Sc₆MoO₁₂(0001) surface in R3̄, #148
functional: r2SCAN meta-GGA
ionization potential: 6.98 eV

V₄IrC₂ in Cmcm, #63
functional: r2SCAN meta-GGA
modulus of rigidity (G): 112 GPa
tensile modulus: 296 GPa

Zn₃BeS₄ in I4̄2m, #121
functional: r2SCAN+rVV10
volume: 18.0 Å³ per atom

La(CN₂)F in Cmcm, #63
functional: r2SCAN meta-GGA
density: 4.95 g/cc
energy above the convex hull of competing phases: -18 meV per atom
crystal binding energy relative to isolated atoms: 6.30 eV atom⁻¹

Bi₂In₂Te₅ in P3̄m1, #164, neutral V_Te center
functional: r2SCAN+rVV10
change in total cell magnetization due to one vacancy: 0.00 μ_B

Ca₃Pt₂P₃(021) surface in Cmcm, #63
functional: r2SCAN meta-GGA
work function Φ: 2.29 eV

HfTeSe₄ in P2/m, #10
functional: r2SCAN+rVV10
density: 6.42 g/cc
energy above the convex hull of competing phases: 31 meV per atom
crystal binding energy relative to isolated atoms: 4.09 eV atom⁻¹

Ba₂Sr₅B₄S₁₃ in C2/c, #15
functional: r2SCAN+rVV10
E_form: -1.72 eV atom⁻¹

Pd₅GeSb in P6₃, #173
functional: r2SCAN+rVV10
modulus of rigidity (G): 34 GPa
tensile modulus: 96 GPa

HgAl2Se4 in Fd-3m
functional: r2SCAN meta-GGA
modulus of rigidity (G): 27 GPa
tensile modulus: 73 GPa

Na₃Mg₄InSi₈O₂₂F₂ in P1, #1
functional: r2SCAN meta-GGA
density: 3.25 g/cc
energy above the convex hull of competing phases: -10 meV per atom
crystal binding energy relative to isolated atoms: 5.81 eV atom⁻¹

HfTaAl₆(111) surface in P4/mmm, #123
functional: DFT (PBEsol)
work function Φ: 4.22 eV

åkermanite-type Ba₂MnGe₂O₇(001) surface, on: cation
functional: r2SCAN meta-GGA
energy change upon CO adsorption on a metal or metalloid ion: -0.21 eV
energy change upon H₂O adsorption on a metal or metalloid ion: -1.09 eV
relative energy of adsorption ΔEad(CO) − ΔEad(H₂O) at a surface metal or metalloid ion: 0.87 eV

Th₅PSe₄ in C2/m, #12
functional: r2SCAN meta-GGA
compression modulus: 105 GPa

layered perovskite Sr₂TiO₄, temperature: 300
functional: r2SCAN meta-GGA
largest principal value of the r2SCAN BTE lattice thermal conductivity tensor at 300 K: 6.57 W/m-K
κL (avg., isotopically pure, 300 K, r2SCAN-BTE): 6.08 W/m-K
τ_4ph⁻¹/τ_tot⁻¹ for heat-carrying modes (r2SCAN-BTE, T = 300 K): 10.9 %
MFP below which phonons contribute 50% of κ_lat at 300 K (r²SCAN, BTE): 11.8 nm
lattice thermal conductivity along the a axis at 300 K from the Boltzmann transport equation with r2SCAN: 6.57 W/m-K
component of the lattice thermal conductivity tensor along b at 300 K (DFT-r2SCAN, BTE): 6.57 W/m-K
measured: Sr2TiO4 (I4/mmm): thermal conductivity 2.9 W/(m K) (film, 200 nm, along c, 295 K, time-domain thermoreflectance)

La₃Al₅O₁₂ garnet
functional: the study of doping limits (r2SCAN, against HSE06's band edges)
n-type Fermi-level pinning position below the conduction band edge: -0.39 eV
p-type doping limit above the VBM: 0.68 eV

CuTaO3 in C2/m
functional: the study of doping limits (r2SCAN, against HSE06's band edges)
n-type Fermi-level pinning position below the conduction band edge: 1.50 eV
p-type doping limit above the VBM: 0.78 eV

Cd₂SiTe₄ in I4̄2m, #121
functional: r2SCAN meta-GGA
net spin moment: 0.00 μ_B/atom

Sr4Au3Zn in Pmm2
functional: r2SCAN meta-GGA
E_form: -0.68 eV atom⁻¹

SrTa₂O₆ in Pnma, #62
functional: r2SCAN meta-GGA
surface oxygen vacancy formation energy: 6.77 eV

ZrGe in Cmcm, #63
functional: r2SCAN meta-GGA
surface energy for the energetically favored orientation and termination: 1.18 J m⁻²
Φ (lowest-energy face, lowest-energy termination): 4.38 eV

Ba₃Ge₅ in Cmcm, #63, compare: mixture
functional: RPBE
volume V from the Hammer–Hansen–Nørskov functional (RPBE): 30.71 Å³ per atom
formation energy computed using the RPBE functional: -0.535 eV atom⁻¹

Tc₂N in P6₃/mmc, #194
functional: r2SCAN meta-GGA
net spin moment: 0.00 μ_B/atom

Y₆Ni₂Cu in Immm, #71
functional: r2SCAN+rVV10
volume: 23.9 Å³ per atom